Computed values

With HSE06, we obtain for Pb₂GeMgTe₄ (Cmmm) (under 6 GPa pressure) a calculated electronic band gap of 0.00 eV. Calculations on Na₂O (R3̄m) with PBEsol+D3(BJ) yield a calculated electronic band gap of 1.09 eV. Calculations on In₂Al₆Sb₅As₃ (P3m1) with TASK yield a calculated electronic band gap of 0.65 eV. Calculations on TaS2 (R-3m) (+3.6% uniaxial strain along [11-20], other dimensions held) with rev-vdW-DF2 yield a calculated electronic band gap of 0.00 eV. Calculations on Ag₃Cu₃Ga₂ (Pmmm) (constrained to the Pd₃Cu₃Ga₂ lattice) with BEEF-vdW yield a calculated electronic band gap of 0.00 eV. Calculations on CoNi₄Ag₃ (Cmm2) (constrained to the CoNi₄Cu₃ lattice) with r2SCAN yield a calculated electronic band gap of 0.00 eV. With HSE06+D3, we obtain for CO (Pnma) a calculated electronic band gap of 7.62 eV. With vdW-DF-cx, we obtain for LaIn₂BiTe₄ (P2/m) a calculated electronic band gap of 0.00 eV. With HSE06, we obtain for ordered In₀.₅Ga₀.₅P (R3m) (R3m ordered phase, 38% dissimilar pairs) a calculated electronic band gap of 1.55 eV. Experiment gives In0.5Ga0.5P (alloy, F-43m) a band gap of 1.98 eV. Calculations on AgCuZnGeTe₄ (I4̄) with HSE06 (remark: doubtful) yield a calculated electronic band gap of 0.36 eV. With PBE0, we obtain for Y2ScAlO6 (R-3) (-0.8% uniaxial strain along [0001]) a calculated electronic band gap of 6.86 eV. Calculations on rock-salt KBr (Fm-3m) (+3% uniaxial strain along [111], other dimensions held) with HSE06 yield a calculated electronic band gap of 5.44 eV. In experiments on unstrained KBr (Fm-3m), the band gap is 7.4 eV. Calculations on Zn2CrO4 (C2/c) (on the lattice of Zn2WO4) with HSE06 yield a calculated electronic band gap of 2.54 eV. With M05-2X, we obtain for C₄H₅N₂O₃P (P2₁/c) (under 2 GPa pressure) a calculated electronic band gap of 6.79 eV. Calculations on stannite Ag₂ZnSiSe₄ with r2SCAN yield a calculated electronic band gap of 0.81 eV. With HSE06, we obtain for ScCo₂Ga₂ (I4/mmm) a calculated electronic band gap of 0.00 eV. Calculations on Cd₂SnMgO₄ (Imm2) with PBEsol yield a calculated electronic band gap of 0.17 eV. With DD-RSH-CAM, we obtain for Ca2Si3O8 (C2/m) a calculated electronic band gap of 8.31 eV. Calculations on Cs₂SeCl₂Br₄ (I4/mmm) with r2SCAN yield a calculated electronic band gap of 2.13 eV. Calculations on Y3Se4 (R-3m) with HSE06 yield a calculated electronic band gap of 0.00 eV. Calculations on MgCuSb (P6₃/mmc) with HSEsol yield a calculated electronic band gap of 0.00 eV. With PBEsol, we obtain for MnPdNiGa (I4̄m2) ((001) biaxial strain, ε = +1%) a calculated electronic band gap of 0.00 eV. Calculations on Cr4AgHgSe8 (F-43m) (spins tetrahedral) with HISS yield a calculated electronic band gap of 0.00 eV. Calculations on Ag3Cu3Pt (Cmcm) (+1% biaxial strain in the (100) plane) with r2SCAN yield a calculated electronic band gap of 0.00 eV.